Task: estimate the GGA-PBEsol result for a (0 0 1)-oriented surface of ordered W<sub>0.5</sub>Mo<sub>0.5</sub> (space group Imma, no. 74) (8.9 Å film).
Answer: mean nearest-neighbour (NN) spacing 2.653 Å, film thickness (nucleus to nucleus) 6.566 Å and smallest interatomic separation 2.636 Å

Task: estimate the GGA-PBEsol result for Cl at the N position (Cl<sub>N</sub>) in delta′-Ti<sub>2</sub>N (1 in 10).
Answer: a-axis lattice constant 4.160 Å, lattice parameter c 8.814 Å, average distance from the dopant site to its 6 nearest neighbors 2.237 Å and change in average atomic volume 3.044 %

Q: What does GGA-PBE give for MgO?
A: The calculated band gap E<sub>g</sub> is 4.75 eV.
Experimentally, it has a band gap of 8.0 eV (probably optical gap).

Task: estimate the GGA-PBE result for a (11-20)-oriented surface of ordered Mg<sub>0.5</sub>Zn<sub>0.5</sub>Se (space group P3m1, no. 156) (6.2 Å film).
Answer: calculated band gap E<sub>g</sub> 2.35 eV

Task: estimate the GGA-PBEsol result for a (11-20)-oriented surface of ZnSiN<sub>2</sub> (space group R3m, no. 160) (6.1 Å film).
Answer: IP 5.70 eV

Task: estimate the PET-OMat-S (machine-learned potential) result for BiSb<sub>3</sub>SeTe<sub>5</sub> (space group Cm, no. 8) (remark: without LO-TO splitting).
Answer: maximum zone-center phonon frequency (no LO-TO splitting) 163 cm⁻¹

Q: What does MS2 give for Sc<sub>2</sub>TiSiO<sub>7</sub> (space group Cm, no. 8) (remark: doubtful)?
A: The hole effective mass m<sub>h</sub>* harmonically averaged over directions is 4.211 m0.

Q: What does DFT-LDA give for Br at the Te position (Br<sub>Te</sub>) in ZrTe<sub>2</sub> (space group P-3m1, no. 164) (under -0.75% of biaxial strain in the (0001) plane, 12.5% Br) (remark: doubtful: the k-mesh, or the interpolation on it, may be too coarse)?
A: The near-Fermi-level density of states (DOS, window half-width ≈ 0.4 eV) is 0.396 states/eV per atom.

Q: What does GGA-PBE give for the neutral Ni vacancy (V<sub>Ni</sub>) in MgNiO<sub>2</sub> (space group R-3m, no. 166) (28-atom cell)?
A: The net spin magnetic moment per cell is 9.999 Bohr magnetons and the maximum atom-resolved spin moment is 1.309 Bohr magnetons.

Task: estimate the MS2 result for Bi substituting for As (site 4 of 5) in Ga3Al2As5 (space group Cm) (1 in 15) (remark: doubtful: it includes the strain energy of another functional's geometry).
Answer: ΔE<sub>sub</sub> 1.39 eV

Task: estimate the PBE+D3(BJ) result for a (1 0 0)-oriented surface of CrB-type SrSi (9.6 Å film).
Answer: vacuum work function 3.17 eV

Task: estimate the SevenNet-l3i5 (machine-learned potential) result for GeSn<sub>2</sub>N<sub>4</sub> (space group I-42d, no. 122).
Answer: Debye characteristic temperature from elastic data 437.0 K

Task: estimate the r2SCAN meta-GGA result for N at the O position (N<sub>O</sub>) in layered LiNbO<sub>2</sub> (1 in 16).
Answer: ΔE<sub>sub</sub> 3.25 eV

Q: What does GGA-PBE give for a (1 1 0)-oriented surface of ordered Hf<sub>0.5</sub>Ti<sub>0.5</sub>O<sub>2</sub> (space group I4<sub>1</sub>/amd, no. 141) (4.8 Å film)?
A: The conduction band minimum below the vacuum level is 4.47 eV.

Task: estimate the DFT-LDA result for a 2D form of PtNiO<sub>4</sub> (space group C2/m, no. 12) (1 layer).
Answer: conduction band minimum below the vacuum level 7.11 eV

Task: estimate the DFT-LDA result for a (11-20)-oriented surface of EuGe2-type CaSi<sub>2</sub> (5.8 Å film).
Answer: near-Fermi-level density of states (DOS, window half-width ≈ 0.2 eV) 0.506 states/eV per atom

Task: estimate the PET-OMAD-S (machine-learned potential) result for a (0 0 1)-oriented surface of rock-salt InN (space group Fm-3m, no. 225) (9.3 Å film).
Answer: surface energy γ 0.84 J m⁻²

Q: What does MACE-MPA-0 (machine-learned potential) give for SrZrNb<sub>2</sub>O<sub>8</sub> (space group C2, no. 5)?
A: The polycrystalline shear modulus in the Voigt-Reuss-Hill approximation is 36.41 GPa and the VRH-averaged elastic modulus E is 99.25 GPa.

Task: estimate the GGA-PBEsol result for MnCo (space group P4/mmm, no. 123).
Answer: atomic volume 10.1 Å3/atom

Q: What does MS2 give for a (1 1 1)-oriented surface of antifluorite Li<sub>2</sub>O (13.2 Å film)?
A: The IP is 4.00 eV.

Task: estimate the PET-MAD-S 1.6 (machine-learned potential) result for a (1 0 0)-oriented surface of Pd<sub>2</sub>InAs (space group Pmn2<sub>1</sub>, no. 31) (3.5 Å film).
Answer: surface energy γ 0.84 J m⁻²

Q: What does HSE03 give for a (11-20)-oriented surface of Ga<sub>5</sub>PAs<sub>2</sub>Sb<sub>2</sub> (space group R3m, no. 160) (8.2 Å film)?
A: The conduction band minimum below the vacuum level is 3.79 eV.

Q: What does MACE-MPA-0 (machine-learned potential) give for neutral interstitial Li (Li<sub>i</sub>) in α-cristobalite SiO<sub>2</sub> (space group P4<sub>1</sub>2<sub>1</sub>2, no. 92) (24-atom cell, O-rich)?
A: The E<sub>f</sub> is -0.40 eV.

Task: estimate the DFT-LDA result for a sheet of Ga4Se3S (space group Cm) (2 layers) (remark: doubtful).
Answer: conduction band minimum below the vacuum level 4.05 eV

Task: estimate the GGA-PBEsol result for a neutral Al-on-Cu antisite in CoCuAl4 (space group P4/mmm) (24-atom cell, from the pure elements).
Answer: E<sub>f</sub> 1.09 eV

Q: What does r²SCAN0 give for a (11-20)-oriented surface of Pb<sub>4</sub>S<sub>2</sub>SeTe (space group R3m, no. 160) (8.8 Å film)?
A: The conduction band minimum below the vacuum level is 2.92 eV.

Q: What does PET-OMAD-S (machine-learned potential) give for the neutral Br vacancy (V<sub>Br</sub>) in ordered CuI<sub>0.25</sub>Br<sub>0.75</sub> (space group P-43m, no. 215) (32-atom cell, from the pure elements)?
A: The E<sub>f</sub> is 1.86 eV.

Q: What does HSE06@PBE give for CdGa2O4 (space group R3m)?
A: The calculated band gap E<sub>g</sub> is 3.05 eV.
As measured, CdGa2O4 (Fd-3m) has a band gap of 3.5 eV (powder, diffuse reflectance).

Task: estimate the GGA-PBE result for the (010) surface of orthorhombic NiGe (space group Pnma) (5.2 Å film).
Answer: mean nearest-neighbour (NN) spacing 2.332 Å, film thickness (nucleus to nucleus) 3.359 Å and smallest interatomic separation 2.329 Å

Task: estimate the DFT-LDA result for a (11-20)-oriented surface of SrMn<sub>2</sub>P<sub>2</sub> (space group P-3m1, no. 164) (7.5 Å film) (remark: doubtful: it includes the strain energy of another functional's geometry).
Answer: surface energy γ 1.37 J m⁻²

Q: What does GGA-PBEsol give for LaScTa2O8 (space group Cm)?
A: The atomic volume is 13.3 Å3/atom.

Q: What does PW91 give for a neutral Mg-on-Sn antisite (Mg<sub>Sn</sub>) (6-fold site) in Mg<sub>2</sub>Sn<sub>2</sub>As<sub>3</sub> (space group R3m, no. 160) (28-atom cell, from the pure elements) (remark: doubtful: it includes the strain energy of another functional's geometry)?
A: The E<sub>f</sub> is -0.97 eV.